calcium nickel nitride (CaNiN) (space group P4_2/mmc, no. 131)
functional: r2SCAN meta-GGA
volume per atom: 14.6 Å³ per atom
experiment: volume 14.98 Å³/atom (diffraction)

Co7 Ge6 Sc4 (space group Im-3m, no. 229)
functional: r2SCAN meta-GGA
ρ: 7.19 g/cm³